First-principles data

A substitutional lead impurity at the aluminum site in cubic Pt3Al (Pm-3m, No. 221) (1 in 8) was studied in r2SCAN+SOC, where its average DOS within approximately ±0.4 eV of the Fermi level equals 0.542 states/eV per atom.

Within HISS, orthorhombic TaW2Al (Immm, No. 71) (remark: doubtful: it relaxed to a cell whose proportions differ from the given one's by over 8%) is found to have a V/N of 16.3 Å³/atom.

the monoclinic Ba4PoI4 (001) surface (C2/m, No. 12) (10.4 Å film) was studied in GGA-PBEsol, where its surface energy equals 0.14 J m⁻².

Neutral antisite molybdenum on the cobalt sublattice in orthorhombic Mo4Co3 (Cmmm, No. 65) (28-atom cell, Co-rich) was studied in SevenNet-l3i5 (machine-learned potential), where its energy of formation equals 0.58 eV.

Within optB86b-vdW, a substitutional aluminum impurity at the boron site in hexagonal manganese diboride (MnB2) (P6/mmm, No. 191) (1 in 16) is found to have an average DOS within approximately ±0.4 eV of the Fermi level of 0.316 states/eV per atom, an electron spin polarization in an energy window around EF of 5.42 %, a total spin magnetic moment of the cell of 0.350 μ_B and a largest local spin magnetic moment μ_spin of 2.156 μ_B.

Within GGA-PBEsol, a thin (110)-oriented layer of W2PtPd3 (about 9 Å thick (on the ordered crystal's own axes)) is found to have an average DOS within approximately ±0.2 eV of the Fermi level of 0.597 states/eV per atom.

Within SCAN+rVV10, a neutral nitrogen interstitial in orthorhombic In6NP5 (Pmm2, No. 25) (24-atom cell) (remark: doubtful: the moment doesn't fit the electron count, so bands are partly filled on this k-mesh) is found to have a total spin magnetic moment of the cell of 1.113 μ_B and a largest local spin magnetic moment μ_spin of 0.322 μ_B.

Within HSEsol, the monoclinic In3Al2P3Sb2 (010) surface (Cm, No. 8) (4.2 Å film) is found to have an E_vac − E_CBM of 3.48 eV.

Within optPBE-vdW, rhombohedral SiSb2Te4 (R-3m, No. 166) is found to have a single-crystal elastic constant C13 of 15.56 GPa, a single-crystal elastic constant C33 of 30.21 GPa, a single-crystal elastic constant C44 of 17.45 GPa and a VRH Poisson's ratio of 0.219.

Within HSE, a neutral oxygen vacancy (site 4 of 5) in monoclinic potassium neodymium tungstate (KNdW2O8) (C2/m, No. 12) (24-atom cell) (remark: doubtful) is found to have a calculated maximum gap around the Fermi energy of 3.475 eV.

tetragonal La4AgAl (P4/mmm, No. 123) was studied in BEEF-vdW, where its average DOS within approximately ±0.4 eV of the Fermi level equals 1.285 states/eV per atom.

Within GGA-PBEsol, tetragonal MgTl2SiSe4 (I-42m, No. 121) is found to have a formation energy from the elements of -0.64 eV per atom.

A neutral silver vacancy (6-fold site) in cubic LaAg5 (F-43m, No. 216) (24-atom cell, La-rich) was studied in r2SCAN+SOC, where its energy of formation equals 0.49 eV.

A substitutional beryllium impurity at the germanium site (10-fold site) in orthorhombic Nb5Ge3 (Fmmm, No. 69) (1 in 12) was studied in r2SCAN+SOC, where its average DOS within approximately ±0.4 eV of the Fermi level equals 0.354 states/eV per atom.

Within GGA-PBEsol, tetragonal MgBeZn2O4 (I-42m, No. 121) is found to have a direction-averaged hole mass mh (harmonic mean) of 0.824 m0, a GH of 57.85 GPa, a Hill-averaged Young's modulus of 154.2 GPa, a single-crystal elastic constant C11 of 204.1 GPa and a single-crystal elastic constant C12 of 128.0 GPa.

Within rVV10, monoclinic Hf2Te3Se3 (Pm, No. 6) (remark: doubtful) is found to have an average DOS within approximately ±0.4 eV of the Fermi level of 0.253 states/eV per atom.

A 2D sheet of TeAsCl was studied in HSE (remark: doubtful), where its ionization potential equals 7.49 eV.

Within GGA-PBEsol, tetragonal TbTiSi (P4/nmm, No. 129) is found to have a unit cell dimension a of 3.974 Å and a lattice parameter c of 7.465 Å. When it is measured, a = 4.024, c = 7.574 Å (diffraction).

Within MEAM (force field), L12 Fe3Pt (Pm-3m, No. 221) is found to have a V/N of 12.6 Å³/atom. In the lab, it shows a volume of 14.49 Å³/atom (diffraction).

The (110) surface of ZrMoO4 (I41/amd) (8.8 Å film) was studied in HSE, where its surface energy equals 1.55 J m⁻².

Within r2SCAN+SOC, a neutral zirconium vacancy (site 2 of 2) in hexagonal Zr4InSiC2 (P-6m2, No. 187) (32-atom cell) is found to have an average DOS within approximately ±0.4 eV of the Fermi level of 0.400 states/eV per atom.

rhombohedral NiCu8Ga6 (R-3, No. 148) was studied in GGA-PBEsol, where its bulk elastic modulus equals 116 GPa.

A substitutional hafnium impurity at the indium site (11-fold site) in trigonal Pt2In3 (P-3m1, No. 164) (16.7% Hf) was studied in r2SCAN+rVV10, where its average DOS within approximately ±0.4 eV of the Fermi level equals 0.266 states/eV per atom.

Within GGA-PBEsol, a substitutional lithium impurity at the nickel site in trigonal FeNi2 (P-3m1, No. 164) (1 in 18) is found to have a unit cell dimension a of 2.468 Å, a lattice parameter c of 6.059 Å, a mean dopant–neighbour distance over the 12 closest atoms of 2.484 Å and a volume change per atom of 0.095 %.